ScPtAl in Pnma
functional: DFT (r2SCAN)
volume: 17.5 Å3/atom

MgZrHg$_{6}$ in #225
functional: DFT-PBEsol
volume: 21.1 Å3/atom

CsZn4SnAs2 in P-6m2
functional: DFT (r2SCAN)
volume: 24.4 Å3/atom

CuHgSI in #26
functional: r2SCAN+D4
volume: 25.8 Å3/atom
measured: CuHgSI (Pna21): volume = 26.18 Å³/atom (diffraction)

CaZrF6 in P21/m, no spin
functional: DFT (r2SCAN)
volume: 12.0 Å3/atom

Ca2Ti3N5 in R-3m
functional: DFT (r2SCAN)
volume: 11.0 Å3/atom

Zr4RuRh in I422
functional: DFT (r2SCAN)
volume: 20.2 Å3/atom

BaGa$_{2}$SnSe$_{6}$ in #1, NM calculation
functional: DFT (r2SCAN)
volume: 28.7 Å3/atom